First-principles data

We ran r²SCAN+rVV10 on LaLuSe3 in Cmcm and found that its volume is 26.5 Å³ per atom.

We ran DFT (PBE) on NdMgZn₂ in Fm3̄m and found that its volume is 21.3 Å³ per atom.

When chalcopyrite silver aluminum ditelluride is calculated with HSEsol, the volume is 29.8 Å³ per atom. When it is measured, the volume is 29.31 Å³/atom (diffraction).

We ran r2SCAN meta-GGA on RbAgF2 in Cmcm and found that its volume is 18.9 Å³ per atom.

We ran r²SCAN+rVV10 on HgTi4TaF4 in Cm and found that its volume is 14.9 Å³ per atom.

We ran r2SCAN meta-GGA on Cu3Au-type Pt₃Zn and found that its volume is 14.8 Å³ per atom. As measured, it has a volume of 14.75 Å³/atom (diffraction).

We ran r2SCAN meta-GGA on CsCa(OH)₃ in P6₃/m and found that its volume is 13.7 Å³ per atom.

We ran r2SCAN meta-GGA on NiZr₄S₈ in P3m1 and found that its volume is 20.9 Å³ per atom.

When Be₁₁CP₆ in R3 is calculated with r2SCAN meta-GGA, the volume is 11.9 Å³ per atom.

When Cr₂CF₂ in P6₃mc is calculated with r²SCAN+rVV10, the volume is 10.6 Å³ per atom.

When Co₃Ni₂Pt in C2/m is calculated with r2SCAN meta-GGA, the volume is 11.5 Å³ per atom.

We ran r²SCAN+U on FeBPO4(OH)2 in P3221 and found that its volume is 9.5 Å³ per atom.